First-principles data

CrB2 in P63/mmc | DFT-HSE06 | theoretical band gap: 0.00 eV; vs expt.: CrB2 (P6/mmm): band gap 0 eV (a metal, no gap)
trigonal Au9Hf2Ti in P-3m1 | DFT-PBEsol | energy of formation: -0.19 eV/atom
SiSn in Fmmm | DFT-PBEsol | theoretical band gap: 0.00 eV
cubic Hf3NZn in Pm-3m | WC | density of states within about 0.2 eV of the Fermi level: 0.523 states/eV per atom
cubic F3V in Pm-3m | DFT-HSE06 | largest spin moment on one atom: 1.915 μB
monoclinic Cd3Ga2InS3Sb3 in Cm | DFT-r2SCAN | energy of formation: -0.50 eV/atom
tetragonal BeS5Zn4 in I-4m2, +2.4% biaxial strain in the (001) plane, other dimensions held | HISS | theoretical band gap: 4.11 eV
PdHgF6 in R-3 | DFT-r2SCAN | energy of formation: -1.54 eV/atom
BaSrSc2Te6 in Cm | DFT-PBEsol | energy of formation: -1.21 eV/atom
tetragonal CuLa2LiO2Te2 in P-4m2 | DFT-PBEsol | mean electron mass: 0.53 m_e
monoclinic AuMoSe4 in P2/m | DFT (LDA) (remark: doubtful: it includes the strain energy of another functional's geometry) | energy of formation: -0.16 eV/atom
hexagonal Al2CaNi3 in P6/mmm | DFT-r2SCAN | volume: 14.9 Å³/atom
tetragonal ordered In0.2Al0.8N in I-4m2 | r2SCAN+D3(BJ) (remark: without LO-TO splitting) | top optical phonon: 836 cm-1
cubic AlF6La in Fm-3m | DFT-PBEsol | theoretical smallest direct gap: 6.748 eV
orthorhombic Rh2Ta in Cmcm | DFT-PBEsol | energy of formation: -0.47 eV/atom
monoclinic O3Sn2Zn in C2/m | MACE-MPA-0 (machine-learned potential) (remark: without LO-TO splitting) | top optical phonon: 561 cm-1
rhombohedral CoH6Sc in R-3m | DFT-r2SCAN | mean electronic relative permittivity: 9.690 | long-wavelength refractive index (mean over directions): 3.113
tetragonal Li3Zn in P4/mmm | DFT-HSE06 (remark: doubtful: it relaxed to a cell whose proportions differ from the given one's by over 8%) | density of states within about 0.2 eV of the Fermi level: 0.366 states/eV per atom | mean Fermi velocity: 7.774 10⁵ m/s
cubic AuPSr2 in Fm-3m | PET-OMAD-S (machine-learned potential) | volume: 25.3 Å³/atom
rhombohedral DyNaS2 in R-3m, -2% biaxial strain in the (11-20) plane | r2SCAN+SOC | net moment: 1.24 μB/atom
CdCN2 in R-3m, -1.5% biaxial strain in the (11-20) plane | DFT-HSE06 | theoretical band gap: 3.63 eV
trigonal Cs2F6Hf in P-3m1 | DFT-HSE06 | volume: 20.5 Å³/atom; vs expt.: volume 19.65 Å³/atom (diffraction)
CdI2-type SiS2 in P-3m1, +0.75% uniaxial strain along [11-20] | rev-vdW-DF2 | theoretical band gap: 1.25 eV
cubic ordered Hg0.75Mg0.25S in P-43m | DFT-r2SCAN | lowest optical phonon at the zone centre (negative if imaginary): 19.51 cm⁻¹